HgPSe₃ (No. 12) / PBE0@PBE / computed band gap 1.5 eV
Sc₄AlN₅ (No. 12) / PET-OMAD-S (machine-learned potential) / volume 11 Å³/atom
Ti₂Co₃Al₃ (No. 115) / EAM (force field) / lowest optical phonon at the zone centre (negative if imaginary) 128.6 cm⁻¹
Zr₆Al₂CO (No. 12) / PBEsol / lattice constant a 11.40 Å / lattice constant b 3.370 Å / lattice constant c 8.985 Å / density 6.056 g/cm³ / mean distance to the nearest neighbour 2.390 Å / β of the conventional cell 90.47 °
HfSiC₂ (No. 186) / vdW-DF-cx / volume 13 Å³/atom
GeSiN₂O (No. 8), biaxially strained by +1.5% in the (001) plane / PET-OMat-S (machine-learned potential) / energy relative to the unstrained cell 4.704 meV/atom / mean in-plane stress, positive in tension 4.152 GPa
SnSi4 (R3m) / GFN1-xTB (tight binding) / lowest optical phonon at the zone centre (negative if imaginary) 35.27 cm⁻¹
Hf₈N₅ (No. 115), +1.2% [001] uniaxial strain / PBEsol / density of states within about 0.4 eV of the Fermi level 0.427 states/eV per atom / uniaxial stress, positive in tension 3.644 GPa
Hg₂SeS (No. 115) / MACE-MPA-0 (machine-learned potential) / energy of formation -0.2 eV/atom
CsYCrO₄ (No. 57) / r2SCAN / computed gap between filled and empty bands at the mesh's k-points, which can be wider than the band gap (0 if under 0.1 eV) 0.22 eV
MgZn₅O₆ (No. 156), biaxially strained by +1% in the (0001) plane / PBE / lattice constant a 3.324 Å / lattice constant c 15.67 Å / density 4.952 g/cm³ / mean distance to the nearest neighbour 2.008 Å / shortest distance from Mg to its first shell of neighbours 1.996 Å / longest distance from Mg to its first shell of neighbours 2.003 Å
V₂Mo₄TlO₁₇ (No. 164) / r2SCAN / net moment 0.0 μB/atom
RbLiTa₂O₆ (No. 25) / optB88-vdW / volume 13 Å³/atom
monoclinic tungsten(VI) oxide (No. 14) / PET-OMAD-S (machine-learned potential) / volume 14 Å³/atom; vs experiment: volume 13.24 Å³/atom (diffraction)
InSbNAs (P3m1), on the lattice of InGaNAs / r2SCAN / density of states within about 0.2 eV of the Fermi level 0.268 states/eV per atom
cristobalite-type BPO4 (I-4), -1% biaxial strain in the (001) plane / PET-OMat-S (machine-learned potential) / energy relative to the unstrained cell 0.635 meV/atom / mean in-plane stress, positive in tension -0.928 GPa